Computed values

Crystal	Symmetry	System	Functional	Result	experimental value
Pt2Y3Ge3	Cmcm, orthorhombic	He in an interstitial position	r2SCAN	change of the cell's net moment with one He atom added 0.00 μB	-
TaTiN	Pmn21, orthorhombic	-	PBEsol	volume 12 Å³/atom	-
InBi3O6	Cmc21, orthorhombic	-	r2SCAN+rVV10	volume 16 Å³/atom	-
Cd2AgTlSe4	Cm, monoclinic	neutral Se vacancy	r2SCAN	change of the net moment by a vacancy 0.00 μB	-
Heusler Ni2MgSb	-	-	r2SCAN+rVV10	energy of formation -0.2 eV/atom	-
Heusler GaTiNi2	Fm-3m, cubic	-	PBEsol	volume 12 Å³/atom	volume 12.71 Å³/atom (diffraction)
γ-lithium nitridoborate	-	-	r2SCAN	density 1.79 g/cm³; energy above competing phases -200 meV/atom; cohesive energy 4.37 eV/atom	Li3BN2 (α, tetragonal, P42212): density 1.747 g/cm³ (calculated from X-ray cell)
Ta6MoFe	I4/mmm	-	r2SCAN	shear modulus 82 GPa; Young's modulus 217 GPa	-
In2Si2O7	C2/m	(110) surface	HSE06, as a correction to r2SCAN+rVV10	ionisation energy by HSE06 8.60 eV; electron affinity by HSE06 at the most stable face 3.83 eV	-
Ra3Ru2O7	I4/mmm	neutral O vacancy	r2SCAN	change of the net moment by a vacancy 1.37 μB	-
SnPdCa	Pnma, orthorhombic	neutral Sn vacancy, in the tin-rich limit	r2SCAN	defect formation energy 2.2 eV	-
La2InTe	Cmcm	-	r2SCAN+rVV10	energy of formation -1.2 eV/atom	-